Calculated properties

Ba2AuP (space group Fm-3m) (temperature: 300) was studied in r2SCAN+rVV10, where its κph ∥ c (300 K, BTE, r2SCAN) equals 1.27 W/mK.
Within r2SCAN meta-GGA, sulvanite-type copper tantalum selenide (space group P-43m) (temperature: 300) is found to have a κph ∥ c (300 K, BTE, r2SCAN) of 5.66 W/mK.
Within r2SCAN meta-GGA, MgAl2SiN4 (space group Pmn2_1) (temperature: 300, grain: 20) is found to have a κph ∥ c (300 K, BTE, r2SCAN) of 105.72 W/mK.
Within r2SCAN meta-GGA, Cu3Au3Ta2Te8 (space group R3m) (temperature: 300) is found to have a κph ∥ c (300 K, BTE, r2SCAN) of 1.78 W/mK.
Within r2SCAN meta-GGA, YScB2N4 (space group R-3m) (temperature: 300) is found to have a κph ∥ c (300 K, BTE, r2SCAN) of 25.44 W/mK.
PtSbAs (space group Pca2_1) (temperature: 300) was studied in r2SCAN meta-GGA, where its κph ∥ c (300 K, BTE, r2SCAN) equals 17.86 W/mK.
PtGaSe3 (space group P-3m1) (temperature: 300) was studied in r2SCAN+rVV10, where its κph ∥ c (300 K, BTE, r2SCAN) equals 0.77 W/mK.
LaBiO3 (space group R3c) (temperature: 300) was studied in r2SCAN meta-GGA, where its κph ∥ c (300 K, BTE, r2SCAN) equals 2.24 W/mK.
Within r2SCAN meta-GGA, HgAs4 (space group P2_12_12_1) (temperature: 300) is found to have a κph ∥ c (300 K, BTE, r2SCAN) of 0.64 W/mK.
Within r2SCAN+rVV10, Sn2As3P (space group Imm2) (temperature: 300) is found to have a κph ∥ c (300 K, BTE, r2SCAN) of 2.40 W/mK.
Ca2PbGe2SiO9 (space group P-1) (temperature: 300) was studied in r2SCAN meta-GGA, where its κph ∥ c (300 K, BTE, r2SCAN) equals 1.88 W/mK.
Within r2SCAN+rVV10, KLiMgSiS4 (space group I-4) (temperature: 300) is found to have a κph ∥ c (300 K, BTE, r2SCAN) of 1.88 W/mK.
AgCu2PSe4 (space group I-42m) (temperature: 300) was studied in r2SCAN meta-GGA, where its κph ∥ c (300 K, BTE, r2SCAN) equals 0.50 W/mK.
ScGe2SbTe6 (space group R3) (temperature: 300) was studied in r2SCAN+rVV10, where its κph ∥ c (300 K, BTE, r2SCAN) equals 1.02 W/mK.
Within r2SCAN+rVV10, CuZnAuSiTe4 (space group I-4) (temperature: 300) is found to have a κph ∥ c (300 K, BTE, r2SCAN) of 0.82 W/mK.
c-boron monoarsenide (temperature: 300) was studied in r2SCAN+rVV10, where its κph ∥ c (300 K, BTE, r2SCAN) equals 1426.45 W/mK. When it is measured, the thermal conductivity is 1320 W/(m K) (295 K).
BeGaAlO4 (space group Pnma) (temperature: 300) was studied in r2SCAN meta-GGA, where its κph ∥ c (300 K, BTE, r2SCAN) equals 20.15 W/mK.
Mg2GeO4 (space group Fd-3m) (temperature: 300, grain: 20) was studied in r2SCAN meta-GGA, where its κph ∥ c (300 K, BTE, r2SCAN) equals 33.72 W/mK.
PdAsSe (space group Pbcn) (temperature: 300) was studied in r2SCAN+rVV10, where its κph ∥ c (300 K, BTE, r2SCAN) equals 17.79 W/mK.
Within r2SCAN+rVV10, Ag2ZnSiTe4 (space group I-42m) (temperature: 300) is found to have a κph ∥ c (300 K, BTE, r2SCAN) of 0.92 W/mK.
Sn2SeS (space group Pmc21) (temperature: 300) was studied in r2SCAN+rVV10, where its κph ∥ c (300 K, BTE, r2SCAN) equals 1.10 W/mK.
K3V5O14 (potassium pentavanadate) (space group P-1) (temperature: 300) was studied in r2SCAN+rVV10, where its κph ∥ c (300 K, BTE, r2SCAN) equals 0.95 W/mK.
B3 magnesium telluride (temperature: 300) was studied in r2SCAN meta-GGA, where its κph ∥ c (300 K, BTE, r2SCAN) equals 18.10 W/mK.
Within r2SCAN+rVV10, Re2SeS3 (space group P-1) (temperature: 300) is found to have a κph ∥ c (300 K, BTE, r2SCAN) of 8.68 W/mK.